Simulation summary

tin dioxide(0001) in P3121, thickness t = 12.5 Å by PBEsol+D3(BJ) → ionisation energy 7.30 eV; vs experiment: SnO2 (rutile, P42/mnm): ionisation energy 8.5 eV
RbKS3 in Cmc21, (100) surface, 7.4 Å film by SCAN → ionisation energy 4.74 eV
rutile hafnium oxide(110) in P42/mnm, thickness t = 6.9 Å by DFT-PBE → ionisation energy 7.44 eV
As3NSi3(0001) in P63/m, thickness t = 3.8 Å by PBEsol+D3(BJ) → ionisation energy 5.65 eV
S2Se2TeZn5(100) in I-4m2, thickness t = 8.1 Å by AM05 → ionisation energy 5.17 eV
BGaP2(11-20) in P3m1, thickness t = 7.0 Å by optB88-vdW → ionisation energy 5.21 eV
As2Se3 in C2/m, sheet, 2 layers by DFT (LDA) → ionisation energy 5.30 eV
titanium dioxide(010) in Pnma, thickness t = 7.5 Å by DFT-PBE → ionisation energy 7.71 eV; vs experiment: TiO2 (phase not stated): ionisation energy 7.3 eV
MoSSe in P3m1, sheet, 3 layers by r2SCAN+D3(BJ) (remark: doubtful) → ionisation energy 4.82 eV
SnGeBi4S8 in C2/m, sheet, 1 layer by DFT (LDA) → ionisation energy 6.40 eV
Cd2SeTe(11-20) in P3m1, thickness t = 8.9 Å by TPSS → ionisation energy 5.62 eV
BrPTi in P3m1, atomically thin sheet, 2-layer slab by r2SCAN+D3(BJ)-ATM (remark: doubtful) → ionisation energy 5.16 eV